Formula  Symmetry  System  Theory  Result  experimental value
In<sub>2</sub>GaSeS<sub>3</sub>  P3m1  at 3 GPa  r²SCAN+rVV10  average DOS within approximately ±0.2 eV of the Fermi level 0.442 states/eV per atom  -
Li2OsFeN6  R-3  at 4 GPa  MACE-MPA-0 (machine-learned potential)  cell volume per atom 9.4 Å3/atom  -
kesterite MgCu<sub>2</sub>SnS<sub>4</sub>  -  -  DFT-PBEsol  electron effective mass 0.09 m₀  -
CdZn<sub>4</sub>S<sub>5</sub>  R3m  -  SevenNet-l3i5+D3(BJ) (machine-learned potential)  B<sub>0</sub> 73 GPa  -
ZrTi<sub>3</sub>O<sub>8</sub>  C222  under biaxial strain of +2.4% in the (010) plane, other dimensions fixed  HSE03  computed band-gap energy 3.33 eV  -
w-boron nitride  P6<sub>3</sub>mc  +0.5% [0001] uniaxial strain  PBE+D3(BJ)  computed minimum direct band gap 8.284 eV  BN (hexagonal (layered), P63/mmc): smallest direct gap = 6.42 eV (film, 300 K, photocurrent excitation spectroscopy)
HfOs2  P63/mmc  +1.5% uniaxial strain along [11-20]  revTPSS  average DOS within approximately ±0.4 eV of the Fermi level 0.884 states/eV per atom  -
B1 cesium chloride  -  -  HSE06@PBE  computed band-gap energy 6.27 eV  CsCl (CsCl type, Pm-3m): band gap = 8.3 eV (mostly low-temperature values)